Computed values

Task: estimate the r2SCAN meta-GGA result for orthorhombic CdZn₅O₆ [C222].
Answer: volume 12.4 Å³/atom

Q: What does r2SCAN meta-GGA give for CoIrPt4 [C2/m]?
A: The volume is 14.6 Å³/atom.

Task: estimate the DFT-LDA result for trigonal VTa₃Nb₂C₃ [P3m1].
Answer: volume 12.9 Å³/atom

Q: What does DFT (PBEsol) give for SrMgS2O8 [R-3]?
A: The volume is 11.7 Å³/atom.

Q: What does DFT (PBEsol) give for cubic LiPd₂H [Fd-3m]?
A: The volume is 14.9 Å³/atom.

Task: estimate the DFT (PBEsol) result for orthorhombic K₂PdClBr₃ [Amm2].
Answer: volume 31.8 Å³/atom

Task: estimate the DFT (PBEsol) result for rhombohedral Pb₄STe₃ [R-3m].
Answer: volume 31.3 Å³/atom

Q: What does optB88-vdW give for Mo3S2SeTe3 [Cm] (at 6 GPa)?
A: The volume is 21.0 Å³/atom.

Task: estimate the WC result for orthorhombic In₃Ga₂AlSb₆ [C222].
Answer: volume 32.0 Å³/atom

Q: What does MACE-MPA-0+D3(BJ) (machine-learned potential) give for orthorhombic ZnBiI [Cmcm] (-1.6% uniaxial strain along [001])?
A: The volume is 34.1 Å³/atom.

Q: What does DFT-LDA give for cubic antiperovskite Mg₃NSb?
A: The volume is 15.8 Å³/atom.

Q: What does HSE06 hybrid DFT give for monoclinic NaLi₃Be₂S₄ [Cm] (at 8 GPa)?
A: The volume is 13.7 Å³/atom.

Task: estimate the SG4 result for monoclinic GaAlS₂Se [Cm] (-0.5% biaxial strain in the (100) plane).
Answer: volume 22.1 Å³/atom

Task: estimate the GAM result for tetragonal Y₃Zn₂In [P4/mmm].
Answer: volume 24.8 Å³/atom

Q: What does HSE06 hybrid DFT give for orthorhombic ZnHgTe₂ [Pmn2₁] (at 1 GPa)?
A: The volume is 31.3 Å³/atom.

Q: What does r2SCAN meta-GGA give for orthorhombic Pt₂Ni₂CuRu₃ [Fmmm] (+2% biaxial strain in the (001) plane)?
A: The volume is 13.3 Å³/atom.

Task: estimate the r2SCAN meta-GGA result for tetragonal ZnS (zinc sulfide) [I4/m].
Answer: volume 23.3 Å³/atom
In the lab, ZnS (4-layer polytype, P63mc) shows a volume of 19.81 Å³/atom (diffraction).

Task: estimate the rigid-ion Morse (force field) result for Mg3ZnO4 [P3m1].
Answer: volume 12.0 Å³/atom

Q: What does BEEF-vdW give for hexagonal TaMoSi [P-62m]?
A: The volume is 15.4 Å³/atom.

Q: What does LAK give for tetragonal B₂NP [P-4m2] (+2.4% biaxial strain in the (001) plane)?
A: The volume is 9.2 Å³/atom.

Q: What does DFT-LDA give for rhombohedral NaLi₂SbBr₆ [R-3]?
A: The volume is 26.1 Å³/atom.

Q: What does r2SCAN meta-GGA give for orthorhombic YSc₂GaN₄ [Pmm2]?
A: The volume is 14.5 Å³/atom.

Task: estimate the DFT (PBEsol) result for hexagonal NbIrCo [P6₃/mmc] (at 12 GPa).
Answer: volume 13.1 Å³/atom

Q: What does SevenNet-l3i5 (machine-learned potential) give for rhombohedral Cs₂RbNa₃As₂ [R-3m]?
A: The volume is 40.5 Å³/atom.

Q: What does r2SCAN+rVV10 give for cubic YCo₂Sn [Fm-3m]?
A: The volume is 16.3 Å³/atom.

Q: What does r2SCAN meta-GGA give for trigonal Li₂Nb₂Se₃S [P3m1] (+3% uniaxial strain along [11-20])?
A: The volume is 17.9 Å³/atom.

Q: What does PET-OMAD-S+D3(BJ) (machine-learned potential) give for bromellite (beryllium oxide) (-1% biaxial strain in the (10-10) plane)?
A: The volume is 6.7 Å³/atom.
Experiment gives unstrained BeO (P63mc) a volume of 6.90 Å³/atom (diffraction).

Task: estimate the HSE06 hybrid DFT result for hexagonal CuInBi [P6₃mc].
Answer: volume 24.1 Å³/atom

Task: estimate the HSE06 hybrid DFT result for hexagonal titanium diboride.
Answer: volume 8.4 Å³/atom
Experiment gives it a volume of 8.55 Å³/atom (diffraction).

Task: estimate the HSE06 hybrid DFT result for tetragonal PbBiO₂I (lead bismuth oxyiodide) [I4mm].
Answer: volume 22.6 Å³/atom

Task: estimate the DFT (PBEsol) result for LaTe2 [Pmmn].
Answer: volume 30.7 Å³/atom
Measurements on LaTe2 (P4/nmm) find a volume of 31.74 Å³/atom (diffraction).

Task: estimate the DFT (PBEsol) result for CaIn2O4 [Fd-3m] (-3.6% biaxial strain in the (001) plane).
Answer: volume 13.9 Å³/atom